Computed values

Compound	Symmetry	System	Theory	Result	expt.
PtAl	I4_1/amd	-	r²SCAN	density of states within about 0.2 eV of the Fermi level 0.183 states/eV per atom; mean Fermi velocity 10.52 10⁵ m/s; Drude plasma energy (mean over directions) 6.133 eV; Drude plasma energy (in the basal plane) 6.745 eV; Drude plasma energy (along c) 4.677 eV; resistivity times mean free path, ρλ (mean over directions) 14.34 10⁻¹⁶ Ω m²	-
cubic BAs	F-43m	-3% biaxial strain in the (001) plane	PET-OMat-S+D3(BJ) (machine-learned potential)	volume 13.0 Å³/atom	unstrained BAs (F-43m): volume 13.63 Å³/atom (diffraction)
B2AsSb	P-4m2	at 12 gigapascals	PBE0	theoretical smallest direct gap 2.091 eV	-
CaF2-type NiSi2	-	applied [001]–[110] shear of +4.5%	LDA	density of states within about 0.2 eV of the Fermi level 0.301 states/eV per atom; mean Fermi velocity 6.418 10⁵ m/s	-
ZrO2	P4_2/nmc	at 7.5 gigapascals	PET-MAD-S 1.6 (machine-learned potential)	volume 10.9 Å³/atom	ZrO2 (P42/nmc) at ambient pressure: volume 11.16 Å³/atom (diffraction)
BAl2P2As	P3m1	-	PBEsol	mean electron effective mass 0.34 m_e	-
CsCl-type RuSi	Pm-3m	-	PBE	volume 12.6 Å³/atom	-
Cu	Fm-3m	-	PBEsol	density 9.318 g/cm³; mean distance to the nearest neighbour 2.521 Å; lattice constant a 3.565 Å; mean distance from the Cu site to its 12 nearest neighbours 2.521 Å	density 8.94 g/cm³ (ccp, 293 K), a = 3.615 Å (ccp)
Sn4Sb3As	Pm-3m	-	PBE	volume 28.3 Å³/atom	-
blue gold (AuIn2)	-	at 3 gigapascals	LAK	theoretical band gap 0.00 eV	AuIn2 (Fm-3m) at ambient pressure: band gap 0 eV (a metal, no gap)
rutile-type RhO2	-	(110) in-plane biaxial strain of -4.5%	PBE	volume 10.0 Å³/atom	-
Zn2SeTe	P-4m2	at 6 gigapascals	Stillinger-Weber (force field)	volume 23.9 Å³/atom	-